Calculated properties

When Al4CuNiPt2 (space group Amm2) ([001]–[010] shear strain: +4.5%) is calculated with PBE, the average nearest-neighbor distance ⟨d_NN⟩ is 2.554 angstrom, the d_min(Pt–first shell) is 2.587 angstrom and the largest Pt–ligand distance in the first coordination shell is 3.087 angstrom.
When B20 CoGe (P = 20 GPa) is calculated with r²SCAN, the theoretical band gap is 0.00 eV. Measurements on CoGe (P213) at ambient pressure find a band gap of 0 eV (metallic, no gap).
When AlGaIn3Sb5 (space group P1) (40% unlike-species pairs, P1 ordering) is calculated with PBE, the heat of formation is -0.13 eV/atom.
We ran MACE-MPA-0 (machine-learned potential) on TaMoN2 (space group P-6m2) and found that its compression modulus is 380 GPa.
When GaAlAsSb (space group P3m1) is calculated with PBEsol, the volume is 26.0 Å³/atom.
When BaCaMgO8Si2Sr (space group P3m1) (uniaxial [0001] strain of +3%, laterally clamped) is calculated with PBE (remark: doubtful), the hole conductivity effective mass (directional harmonic mean) is 2.931 m_0.
We ran rev-vdW-DF2 on Ge2PbSnTe5 (space group P3m1) (20% unlike-species pairs, P3m1 ordering) and found that its density of states N(E) averaged over approximately E_F ± 0.4 eV is 0.494 states/eV per atom.
When AgSn3 (space group Pm-3m) ([001]–[110] shear strain: +4.5%) is calculated with PBE (remark: doubtful), the density of states N(E) averaged over approximately E_F ± 0.2 eV is 0.396 states/eV per atom and the elastic strain energy is 2.471 meV per atom.
We ran PBE on Co3Fe (space group Pm-3m) (remark: without LO-TO splitting) and found that its highest-frequency Γ mode without LO–TO splitting is 291 cm^-1.
When cubic CaF3K is calculated with r²SCAN, the volume is 17.3 Å³/atom.
When O5Ta2 (space group Cmmm) (uniaxial [100] strain of +1.5%) is calculated with PBE, the hole conductivity effective mass (directional harmonic mean) is 2.250 m_0, the elastic strain energy is 2.343 meV per atom and the σ (uniaxial, tension positive) is 3.715 GPa.
When Hf2Rh3Pt3B2 (space group P4mm) is calculated with PBE, the a-axis lattice constant is 4.001 angstrom, the c is 9.262 angstrom, the calculated density is 14.25 g/cm3 and the average nearest-neighbor distance ⟨d_NN⟩ is 2.219 angstrom.